[DFT (PBEsol)] Zr3Ru2NiGa3 in P-62m (remark: without LO-TO splitting): highest-frequency Γ mode without LO–TO splitting = 235 cm-1
[DFT (r2SCAN)] KTlS in P3m1: hole effective mass (harmonic mean over directions) = 1.141 m_0
[DFT (r2SCAN)] Ta4CoSi in I422, +1.6% uniaxial strain along [110] (remark: without LO-TO splitting): highest-frequency Γ mode without LO–TO splitting = 431 cm-1
[DFT (r2SCAN)] CoSnSi in P2_1/m (remark: without LO-TO splitting): highest-frequency Γ mode without LO–TO splitting = 417 cm-1
[rev-vdW-DF2] Y4InGaN6 in P2/m (remark: doubtful: it includes the strain energy of another functional's geometry): formation enthalpy = -1.28 eV/atom
[PET-MAD-S 1.6 (machine-learned potential)] In3Al2P3As2 in Imm2, -2% biaxial strain in the (001) plane: atomic volume = 24.0 Å³ per atom
[DFT (r2SCAN)] NaK2I3 in P-3m1: calculated E_gap = 4.47 eV
[PET-OMat-S (machine-learned potential)] CaEu2Zn2Ga in I4mm: formation enthalpy = -0.35 eV/atom
[DD-r2SCANH+SOC] Zn4S3Se in P-4m2, at 8 GPa: calculated direct gap Eg,dir = 3.865 eV
[DFT (PBEsol)] Mn6GaSn2Si3 in Cmmm (remark: without LO-TO splitting): highest-frequency Γ mode without LO–TO splitting = 344 cm-1
[DFT (LDA)] Cd2BiSbO6 in R-3: electron band mass = 0.31 m_0
[SevenNet-0+D3(BJ) (machine-learned potential)] Sc4AlIn3O12 in P-1: bulk modulus B0 = 159 GPa
[DFT (r2SCAN)] Ga2Ge2O7 in C2/m: mass density = 5.327 g/cm3, avg. NN distance rNN = 1.783 Å, a-axis length = 6.114 Å, cell length b = 8.453 Å, c-axis length = 4.888 Å, lattice angle β of the conventional cell = 101.8 deg
[DFT (r2SCAN)] MgMnNi4Au2N2 in I4/mmm, -3% biaxial strain in the (100) plane, other dimensions held (remark: not the ground state): net magnetization = 0.38 Bohr magnetons per atom
[HISS] LaOs2Si2 in I4/mmm: electronic density of states near the Fermi level (within about 0.2 eV) = 0.309 states/eV per atom
[DFT (r2SCAN)] VTe4 in C2/c: net magnetization = 0.21 Bohr magnetons per atom
[DFT (PBEsol)] Na3AlP2 in Ibam: atomic volume = 22.2 Å³ per atom; vs experiment: volume = 22.63 Å³/atom (diffraction)
[DFT (LDA)] TiPt2S2Se4 in C2/m: formation enthalpy = -0.71 eV/atom
[hybrid DFT (HSE06)] CaMg2Se3 in Immm: calculated direct gap Eg,dir = 3.221 eV
[r2SCAN+D3(BJ)-ATM] LiCa2NSe in P4/mmm (remark: doubtful): εs = 19.3
[DFT (PBEsol)] Sn2Ge5Pb in R3m: formation enthalpy = 0.15 eV/atom
[DFT (PBEsol)] Mg4SiGeO8 in P3m1: atomic volume = 10.7 Å³ per atom
[DFT (r2SCAN)] ScAgTe2 in P-3m1 (remark: without LO-TO splitting): highest-frequency Γ mode without LO–TO splitting = 228 cm-1
[DFT (PBEsol)] RuNiCu in I4mm: bulk modulus B0 = 232 GPa